When fluorite-type MgF2 is calculated with hybrid DFT (HSE06), the volume is 10.0 Å³/atom. As measured, MgF2 (P42/mnm) has a volume of 10.87 Å³/atom (diffraction).
When Ca at the Nd position in NdNi2P2 (space group I4/mmm, No. 139) (on 1 of 5 sublattice sites) is calculated with DFT (PBEsol) (remark: doubtful), the substitution energy is 0.70 eV.
When the (100) surface of In5PAs4 (space group Imm2) (8.6 Å film) is calculated with WC, the theoretical smallest direct gap is 1.027 eV.
We ran hybrid DFT (HSE06) on post-perovskite MgSiO3 and found that its theoretical widest gap near the Fermi level is 7.029 eV and its theoretical gap between filled and empty levels is 7.029 eV. When MgSiO3 (enstatite, Pbca) is measured, the band gap is 8.8 eV (300 K, normal-incidence specular reflectance).
We ran hybrid DFT (HSE06) on a Sr2Pt2InSn3(010) slab (space group Cm, No. 8) (6.6 Å thick film) and found that its theoretical band gap is 0.00 eV.
We ran HISS on Sr5InGa5 (space group P-6m2, No. 187) and found that its density of states within about 0.4 eV of the Fermi level is 0.449 states/eV per atom.
When Cl at the Ga position in h-GaTe (on 1 of 16 sublattice sites) is calculated with rev-vdW-DF2 (remark: doubtful: it includes the strain energy of another functional's geometry), the substitution energy is 0.56 eV.
We ran DFT (PBEsol) on a neutral Cl vacancy defect in Fr2HCl (space group R-3m, No. 166) (supercell size: 28 atoms) (remark: doubtful: the moment doesn't fit the electron count, so bands are partly filled on this k-mesh) and found that its net spin moment of the cell is 0.750 μB and its largest spin moment on one atom is 0.013 μB.
We ran DFT (PBEsol) on a neutral Cl vacancy defect (3-fold site) in RbCa2Cl5 (space group Immm, No. 71) (supercell size: 32 atoms) and found that its net spin moment of the cell is 1 μB and its largest spin moment on one atom is 0.059 μB.
We ran hybrid DFT (HSE06) on C at the P position (next to 3 Al and 1 In) in InAl3P3As (space group Amm2, No. 38) (on 1 of 12 sublattice sites) and found that its theoretical widest gap near the Fermi level is 1.023 eV and its theoretical gap between filled and empty levels is 0.000 eV.
When Pt substituting for Au in CoAuSn6 (space group R-3) (1 in 4) is calculated with PET-OMat-S (machine-learned potential), the substitution energy is -0.51 eV.
When a MgInBr3(010) slab (space group Pnma, No. 62) (5.9 Å thick film) is calculated with SOGGA (remark: doubtful: it includes the strain energy of another functional's geometry), the surface energy is 0.20 J/m2.
We ran HSE12s on an AuAg4(10-11) slab (space group R-3m, No. 166) (9.9 Å thick film) and found that its theoretical band gap is 0.00 eV.
When Ti2WGa2 (space group P4/mbm, No. 127) is calculated with PBEsol+DMFT, the largest lasting moment of a d shell in the paramagnet is 0.090 μB, the largest instantaneous moment of a d shell is 1.608 μB and the mass enhancement of the quasiparticles is 1.099.
When a SrZnRhSn2(100) slab (space group P4/nmm, No. 129) (6.9 Å thick film) is calculated with WC, the theoretical band gap is 0.00 eV.
When Co at the Al position (site 1 of 3) in Cu3GaAl2Se6 (space group C2, No. 5) (on 1 of 8 sublattice sites) is calculated with hybrid DFT (HSE06), the substitution energy is 1.56 eV.